| Compound | Space group | System | Functional | Result | observed |
|---|---|---|---|---|---|
| CaSr4Te5 | R-3m | in the unit cell of Ba4CaTe5 | GW (G0W0@HSE06) | calculated minimum direct energy gap 3.439 eV | - |
| wurtz-stannite Ag2HgGeS4 | Pmn21 | - | HSE12s | calculated minimum direct energy gap 1.479 eV; median optical transition energy 6.227 eV | - |
| SrSiVBiO8 | P3 | - | HSE06 | calculated minimum direct energy gap 2.857 eV | - |
| HITeZr | R3m | - | r2SCAN+D3(BJ) | calculated minimum direct energy gap 1.980 eV | - |
| yttrium oxytelluride (Y2O2Te) | I4/mmm | +1% (110) biaxial strain | PBEsol | calculated minimum direct energy gap 2.163 eV | - |
| C8H8OS2 | P-1 | +0.5% (001) biaxial strain | HISS | calculated minimum direct energy gap 3.113 eV; hole effective mass (harmonic mean over directions) 3.980 m_e | - |
| K4Cu2AsSb | Amm2 | -2% uniaxial strain along [100] | PBEsol | calculated minimum direct energy gap 1.190 eV | - |
| Ag2HfO6Te | Fm-3m | - | r2SCANh | calculated minimum direct energy gap 3.532 eV | - |
| Mg3SSe2 | P3m1 | - | HSE12 | calculated minimum direct energy gap 3.968 eV; hole effective mass (harmonic mean over directions) 0.754 m_e | - |
| BiCsO5Sr2 | Immm | in the unit cell of RbSr2BiO5 | PBEsol | calculated minimum direct energy gap 1.365 eV | - |
| GaAl4P5 | I-4m2 | on the lattice of GaAl4As5 | HSE06 | calculated minimum direct energy gap 2.503 eV; Voigt–Reuss–Hill shear modulus 48.86 GPa; elastic tensor component C11 128.1 GPa; elastic tensor component C12 10.38 GPa; elastic tensor component C44 58.45 GPa; Poisson's ratio (Hill) 0.183 | - |
| H6Rb3Rh | Fm-3m | - | DSH | calculated minimum direct energy gap 6.129 eV | - |
| WZ aluminum arsenide | - | +2% uniaxial strain parallel to [0001] | GW (G0W0@PBE) | calculated minimum direct energy gap 2.441 eV | unstrained AlAs (cubic, F-43m): smallest direct gap 2.95 eV |
| Hf2Se6Zr | R-3 | - | CAM-B3LYP | calculated minimum direct energy gap 4.478 eV | - |
| AuBaScSe3 | P21/m | - | PBE0 | calculated minimum direct energy gap 1.597 eV | - |
| lead metastannate (PbSnO3) | I4/mcm | - | DD-PBE0 | calculated minimum direct energy gap 3.528 eV | PbSnO3 (Fd-3m): band gap 2.8 eV (powder, UV-vis diffuse reflectance) |
| Al3As3Ga2P2 | Cm | - | B1WC | calculated minimum direct energy gap 2.604 eV | - |
| C6H10Se6 | C2 | under 6 GPa pressure | HSE12 | calculated minimum direct energy gap 2.237 eV | - |
| C10F4N4S4 | P21/c | in the unit cell of C10H4N4S4 | HSE03 | calculated minimum direct energy gap 1.927 eV | - |
| H8Si | I-4m2 | under 1 GPa pressure | GW (G0W0@r2SCAN) | calculated minimum direct energy gap 10.92 eV | - |
| HfLu2N2S2 | I4/mmm | - | HSE06 | calculated minimum direct energy gap 1.769 eV | - |
| AgGa2LiSe8Sn2 | Imm2 | in the unit cell of LiAgAl2Sn2Se8 | HSE06 | calculated minimum direct energy gap 1.101 eV | - |
| F6GaTl | R-3 | - | GW (G0W0@r2SCAN) | calculated minimum direct energy gap 6.139 eV | - |
| wurtzite CdTe | P63mc | +2.4% shear strain between [11-20] and [1-100] | mTASK | calculated minimum direct energy gap 2.022 eV | CdTe (wurtzite, P63mc): band gap 1.53 eV (nanostructure, micro-photoluminescence) |
| hexagonal delafossite CuO2Sc | - | +1.5% uniaxial deformation along [0001], cell otherwise fixed | PBEsol | calculated minimum direct energy gap 2.314 eV | unstrained CuO2Sc (3-layer polytype, R-3m): optical gap 3.88 eV (powder, UV-vis absorption spectra) |
| silicon dioxide (SiO2) | P21/c | -3% (001) biaxial strain | PBEsol0 | calculated minimum direct energy gap 8.328 eV | unstrained SiO2 (P42/mnm): optical gap 8.75 eV (single crystal, 290 K, optical absorption threshold) |
| Ag2GeS2Se2Sr | P1 | -1% (010) biaxial strain | HSE06 | calculated minimum direct energy gap 1.202 eV; strain energy 0.776 meV per atom; average in-plane stress (tensile positive) -0.503 GPa | - |
| LiIn5S4Se4 | P-42m | - | HSE06 | calculated minimum direct energy gap 2.123 eV | - |
| Ga6O12SSr4 | I-43m | - | DD-RSH-CAM | calculated minimum direct energy gap 5.346 eV | - |
| gold trichloride (AuCl3) | P21/c | +2.25% biaxial strain in (001), no Poisson relaxation | GW (G0W0@r2SCAN) | calculated minimum direct energy gap 3.412 eV; median optical transition energy 8.206 eV | - |
| ZrAs2O6F2 | P-3m1 | +2.4% uniaxial strain along [0001], other dimensions held | evGW0@r2SCAN | calculated minimum direct energy gap 7.354 eV | - |
| Ge2H2S3 | R-3 | - | HSE06+D3 | calculated minimum direct energy gap 3.811 eV | - |